ScTlSnBr6 (space group P312), +1.5% uniaxial strain along [1-100], other dimensions held; PBEsol (remark: without LO-TO splitting); maximum zone-center phonon frequency (no LO-TO splitting): 225 cm-1
Pd₃Ir₃Ge₂Si (space group #38); PBEsol (remark: without LO-TO splitting); maximum zone-center phonon frequency (no LO-TO splitting): 399 cm-1
ordered CdSe₀.₅S₀.₅ (space group #156), superlattice period 2 + 2; HISS; computed band gap: 2.1 eV
dihafnium nitride (space group #166); LDA; ΔEf: -1.5 eV/atom
tantalum(II) oxide (space group #166), pressure: 8 GPa; MACE-MPA-0 (machine-learned potential); min. optical phonon freq. at Γ (imag. as negative): 246.1 cm-1
AuMg₂Ba (space group #63); PBEsol; mass density: 5.862 g cm⁻³; ⟨dNN⟩: 2.944 Å; a-axis lattice constant: 4.471 Å; lattice parameter b: 11.56 Å; length of lattice vector c: 8.398 Å; average nearest-neighbor distance at the 13-coordinate Ba site: 3.604 Å [observed: a = 4.503, b = 11.839, c = 8.388 Å (single crystal, single-crystal X-ray diffraction, on the paper's own axes)]
ordered Cd₀.₅Zn₀.₅Se₀.₇₅Te₀.₂₅ (space group #5); Stillinger-Weber (force field); min. optical phonon freq. at Γ (imag. as negative): 97.73 cm-1
bismuth(III) phosphate (space group #63); r2SCAN+D3(BJ); min. optical phonon freq. at Γ (imag. as negative): -38.60 cm-1; relative permittivity εr (electronic contribution, averaged over directions): 3.959; direction-averaged n(0): 1.990
AuYO₂ (space group #166); r2SCAN; computed direct band gap: 3.016 eV
InTl₃P₂As₂ (space group #5); PBEsol; min. optical phonon freq. at Γ (imag. as negative): 33.49 cm-1
Be₄RbAs₃ (space group #123); mBJ; harmonic mean of the directional hole effective masses: 0.337 m_e
MgO2 (space group Pa-3), -1.5% biaxial strain in the (001) plane; optB88-vdW; average volume per atom: 10 Å^3/atom
CdPbSSe (space group #186); SCAN; ΔEf: -0.5 eV/atom
K₃Fr₂Cl₅ (space group #12); r2SCAN; min. optical phonon freq. at Γ (imag. as negative): 31.62 cm-1
ordered Mg₀.₇₅Zn₀.₂₅O (space group #123); r2SCAN; a-axis lattice constant: 2.984 Å; length of lattice vector c: 8.430 Å; mass density: 4.476 g cm⁻³; ⟨dNN⟩: 2.098 Å
ZrHfCSb (space group #186); BEEF-vdW; average volume per atom: 18 Å^3/atom